First-principles data

| formula | space group | case | functional | remark | result | measured |
|---|---|---|---|---|---|---|
| Cs2Ge2Br3I3 | Cm | - | PET-OMat-S (machine-learned potential) | - | volume 43.0 Å³ per atom | - |
| Pd7Ge2Si2 | P3m1 | on the lattice of Ni7Ge2Si2 | PBE | - | calculated band gap 0.00 eV | - |
| niobium(IV) sulfide | - | two-dimensional (2D) nanosheet, on the lattice of NbSe2 | PBEsol | - | density of states within about 0.2 eV of the Fermi level 0.659 states/eV per atom | - |
| PbSnSr2O6 | P4/mmm | - | PBE | - | lattice constant a 4.195 Å; lattice constant c 8.404 Å; density 6.705 g/cm³; mean distance to the nearest neighbour 2.241 Å; shortest distance from Sr to its first shell of neighbours 2.917 Å; longest distance from Sr to its first shell of neighbours 3.022 Å | - |
| Sn6GeSi9 | R3m | -1.5% uniaxial strain along [11-20] | PBE | - | lattice constant c 82.58 Å; density 4.160 g/cm³; mean distance to the nearest neighbour 2.473 Å; shortest distance from Si to its first shell of neighbours 2.360 Å; longest distance from Si to its first shell of neighbours 2.586 Å; mean transverse strain 0.363 % | - |
| Mn2SSe | P3m1 | - | PBE | not the ground state | mean Fermi velocity 1.674 10⁵ m/s; largest spin moment on one atom 4.155 μB | - |
| SnMo3S8 | P-6m2 | -0.5% biaxial strain in the (0001) plane | rev-vdW-DF2 | - | density of states within about 0.4 eV of the Fermi level 0.096 states/eV per atom; energy relative to the unstrained cell 0.842 meV/atom; mean in-plane stress, positive in tension -1.180 GPa | - |
| PbSiS4 | I-4 | - | GLLB-SC | - | hole mass (harmonic mean over directions) 0.726 m_e | - |
| MoWS4 | P-6m2 | +3% biaxial strain in the (0001) plane | PBEsol | - | calculated band gap 0.40 eV | unstrained MoWS4 (alloy, P63/mmc): band gap 1.4 eV (photoluminescence at ambient conditions) |
| perovskite KZnF3 | Pm-3m | - | PBEsol | - | electron effective mass 0.44 electron masses | - |
| Pb4SeS3 | Pm-3m | +1.2% biaxial strain in the (001) plane | PBE | without LO-TO splitting | highest zone-center phonon 106 cm⁻¹ | - |
| tetragonal barium metatitanate | P4mm | - | PBE | - | lattice constant a 3.996 Å; lattice constant c 4.227 Å; density 5.735 g/cm³; mean distance to the nearest neighbour 2.093 Å; shortest distance from Ba to its first shell of neighbours 2.820 Å; longest distance from Ba to its first shell of neighbours 3.000 Å | a = 3.995, c = 4.034 Å (tetragonal, phase stable 278-393 K), density 6.02 g/cm³ (tetragonal, calculated from crystal structure) |